formula, symmetry, system, measured, theory, remark, result
Mo1 Re1 S2 Te2, Pmn2_1, -, -, r2SCAN+D3(BJ), -, volume 21.5 Å³ per atom
InGa2Sb3, P63mc, -, -, PBE, -, bulk modulus 41 GPa
Ag2 Au9 In3 Pd1, P3m1, -, -, PBEsol, doubtful: it includes the strain energy of another functional's geometry, formation energy 0.01 eV per atom
Bi1 Ge2 Sb1 Te5, P3m1, -, -, MACE-MPA-0 (machine-learned potential), doubtful: it includes the strain energy of another functional's geometry, formation energy -0.16 eV per atom
ordered Sn0.2Si0.8C, I-4m2, biaxially strained by -3% in the (100) plane, -, LDA, -, mean electron effective mass 0.38 electron masses
Li4NiF7, F-43m, -, -, PBE, doubtful, volume 11.9 Å³ per atom
In, Im-3m, -, -, PBE, -, density of states at the Fermi level 0.506 states/eV per atom
Si1 Ti1, Cmmm, "-3% strain along the [001] axis, no transverse cell relaxation", -, PET-OMAD-S (machine-learned potential), without LO-TO splitting, highest zone-center phonon frequency 402 cm⁻¹
Fe6 Ge6 Zr1, P6/mmm, biaxially strained by +2.4% in the (11-20) plane, unstrained Fe6 Ge6 Zr1 (P6/mmm): volume 13.59 Å³/atom (diffraction), MACE-MPA-0 (machine-learned potential), -, volume 14.3 Å³ per atom
Al1 Ge1 H1 Pb1, P3m1, "+3% strain along the [0001] axis, no transverse cell relaxation", -, PBE+SOC, -, density of states within about 0.2 eV of the Fermi level 0.145 states/eV per atom
ordered Cd0.5Zn0.5S, P-4m2, -, -, PBE, -, volume 23.1 Å³ per atom
Fe3 Ge8 Mn1, C222, -, -, PBEsol, -, computed band gap 0.00 eV
Sn2SSe, Pmn21, -1% uniaxial strain along [001], -, vdW-DF-C09, -, mean electron effective mass 0.22 electron masses
Hf1 Nb1 Si4 Ti2, Pmmm, biaxially strained by -0.8% in the (100) plane, -, PET-OMat-S (machine-learned potential), -, "energy relative to the unstrained cell 0.981 meV/atom; mean in-plane stress, positive in tension -1.275 GPa"
Ba2 Hf1 Nb1 O6, P4/mmm, -, -, PBE, -, density of states within about 0.2 eV of the Fermi level 0.255 states/eV per atom
As1 In3 Sb2, P3m1, "[0001], [11-20] shear strain component = +0.75%", -, SevenNet-0 (machine-learned potential), -, energy relative to the unstrained cell 0.073 meV/atom; shear stress 0.091 GPa